Computed values

PET-OMat-S (machine-learned potential) predicts that Al₃As₂P (C222₁) has a shear modulus (Hill average) of 41.60 GPa, a Young's modulus (Hill average) of 104.6 GPa, a highest zone-centre vibration of the computed cell of 416.8 cm⁻¹ and an energy relative to the I-4m2 order of -2.652 meV/atom.
EAM (force field) predicts that antifluorite magnesium plumbide (-2% axial strain in the [110] direction) (remark: without LO-TO splitting) has a top optical phonon of 160 cm-1.
PBE+D3(BJ) gives SSeZr (P6₃mc) a calculated band gap of 0.00 eV. Measurements on SSeZr (alloy, P-3m1) find a band gap of 1.32 eV (optical absorption).
DFT (PBEsol) gives HfO₆Pb₂Sn (P4/mmm) a volume of 13.6 Å³/atom.
HSE06@PBE predicts that GeO₈Sn₃ (Pmm2) has a calculated band gap of 2.62 eV.
MACE-MPA-0+D3(BJ) (machine-learned potential) predicts that GeSe₈Sn₃ (P-3m1) has an energy of formation of -0.35 eV/atom.
DFT (PBEsol) gives SiSn₃ (R3m) an energy of formation of 0.11 eV/atom.
SevenNet-0 (machine-learned potential) predicts that BC₂P (P222₁) (-2.4% axial strain in the [100] direction) (remark: doubtful: it relaxed to a cell whose proportions differ from the given one's by over 8%) has an energy relative to the unstrained cell of 3.792 meV/atom and a uniaxial stress, positive in tension of -6.104 GPa.
DFT (PBE) gives AsGaInSb (Pmm2) an elastic Debye temperature of 236.3 K.
MACE-MPA-0 (machine-learned potential) gives As₂In₆PSb₃ (Cm) a volume of 26.9 Å³/atom.
GFN1-xTB (tight binding) gives rock-salt titanium nitride (Fm-3m) (uniaxially strained by +2% along [001], zero transverse strain) an energy relative to the unstrained cell of 4.490 meV/atom and a uniaxial stress, positive in tension of 6.936 GPa.
DFT (PBEsol) predicts that HfS₃Sn (Pnma) (-2% axial strain in the [010] direction) has a lattice constant a of 9.206 Å, a lattice constant b of 3.594 Å, a lattice constant c of 13.72 Å, a density of 5.758 g/cm³, a mean distance to the nearest neighbour of 2.535 Å and a shortest distance from Hf to its first shell of neighbours of 2.510 Å. Measurements on HfS3Sn (Pnma) find a = 9.139, b = 3.694, c = 13.875 Å (diffraction, on the paper's own axes). Measurements on unstrained HfS3Sn (orthorhombic, Pnma) find a density of 5.578 g/cm³ (calculated from X-ray cell).